SevenNet-0 (machine-learned potential) predicts that TaNbV4 [F-43m] has a bulk modulus K of 208 GPa.
SevenNet-l3i5 (machine-learned potential) predicts that Pt2Si [Fm-3m] has a bulk modulus K of 208 GPa.
PET-OMat-S (machine-learned potential) gives the Cu-Co compound CuCo7 [Cmm2] a bulk modulus K of 176 GPa.
DFT-LDA predicts that Pb2HgSe3 (lead mercury selenide) [P-3m1] (remark: doubtful: the cell is unstable against strain in DFT) has a bulk modulus K of 64 GPa.
DFT (PBEsol) predicts that B2NP [R3m] has a bulk modulus K of 222 GPa.
PET-OMAD-S (machine-learned potential) gives BCTa4 [P4/mcc] a bulk modulus K of 257 GPa.
PET-OMat-S (machine-learned potential) predicts that CoO4SiZn [Imma] has a bulk modulus K of 167 GPa.
PET-OMat-S (machine-learned potential) predicts that the Ta-Ru-Rh-Co compound TaRuRhCo [Pmmm] has a bulk modulus K of 245 GPa.
r2SCAN meta-GGA predicts that GaAl3O6 (gallium aluminum oxide) [R-3] has a bulk modulus K of 206 GPa.
DFT (PBEsol) gives Hf3InN4 (hafnium indium nitride) [Pm-3m] a bulk modulus K of 242 GPa.
MACE-MPA-0 (machine-learned potential) predicts that MgCdZn2O4 (magnesium cadmium zinc oxide) [Cm] has a bulk modulus K of 106 GPa.
PET-OMat-S (machine-learned potential) predicts that BaSrHf2O6 (barium strontium hafnium oxide) [P4/mmm] has a bulk modulus K of 160 GPa.
MACE-MPA-0 (machine-learned potential) predicts that Y2CrMnO6 (yttrium chromium manganese oxide) [P-6m2] has a bulk modulus K of 156 GPa.
MACE-MPA-0 (machine-learned potential) gives LuVIn [Fmm2] a bulk modulus K of 60 GPa.
PET-OMat-S (machine-learned potential) predicts that In3GaAlSb5 (indium gallium aluminum antimonide) [P1] (P1 ordering, 47% unlike pairs) has a bulk modulus K of 39 GPa.
As measured, unstrained GaAs (F-43m) has a bulk modulus of 76 GPa (polycrystal, 298 K). MACE-MPA-0 (machine-learned potential) gives rock-salt GaAs [Fm-3m] (on the lattice of AlAs) a bulk modulus K of 97 GPa.
EAM (force field) gives the Fe-Co-Ni compound Fe2CoNi [P4/mmm] a bulk modulus K of 157 GPa.
r2SCAN+rVV10 gives the Mg-Lu-Ga compound MgLu2Ga [Fm-3m] (at the lattice parameters of MgLu2Al) a bulk modulus K of 57 GPa.
Experimentally, CSi (F-43m) has a bulk modulus of 221 GPa (zinc-blende (B3, 3C), powder, 300 K, in situ synchrotron XRD). DFT (PBE) predicts that zinc-blende CSi has a bulk modulus K of 213 GPa.
DFT (PBEsol) gives HgCdSe2 (mercury cadmium selenide) [P3m1] a bulk modulus K of 51 GPa.
GFN1-xTB (tight binding) gives AlAs3Ga4P2 [I-4m2] a bulk modulus K of 62 GPa.
Experimentally, Cu (Fm-3m) has a bulk modulus of 138 GPa (293 K, 99.9% purity). RPBE predicts that Cu has a bulk modulus K of 123 GPa.
r2SCAN meta-GGA gives Cu3Au-type CdPt3 a bulk modulus K of 211 GPa.
SevenNet-0+D3(BJ) (machine-learned potential) gives GaAlWO6 (gallium aluminum tungsten oxide) [P-42_1m] a bulk modulus K of 206 GPa.
GFN1-xTB (tight binding) gives S3Se5W3Zr [P3m1] a bulk modulus K of 55 GPa.
PET-MAD-S 1.6 (machine-learned potential) predicts that TiVGe4 [F222] has a bulk modulus K of 122 GPa.
Measurements on AgBr (Fm-3m) find a bulk modulus of 40.6 GPa (rock salt, single crystal, from stiffness constants). r2SCAN meta-GGA gives rock-salt AgBr (initial structure: rock salt) a bulk modulus K of 45 GPa.
PET-OMAD-S (machine-learned potential) predicts that NbMoN2 [P-3m1] has a bulk modulus K of 330 GPa.
MACE-MPA-0 (machine-learned potential) gives WRu3O8 (tungsten ruthenium oxide) [R-3] a bulk modulus K of 265 GPa.
Measurements on GeHfO4 (I41/a) find a bulk modulus of 242 GPa (high-pressure angle-dispersive powder X-ray diffraction). SevenNet-l3i5 (machine-learned potential) gives GeHfO4 [I-4m2] a bulk modulus K of 167 GPa.
EAM (force field) gives Ni3Ag4 [I4/mmm] a bulk modulus K of 112 GPa.
DFT-LDA predicts that the Sc-Ni-Bi compound ScNiBi [F-43m] (at the lattice parameters of ScNiSb) has a bulk modulus K of 146 GPa.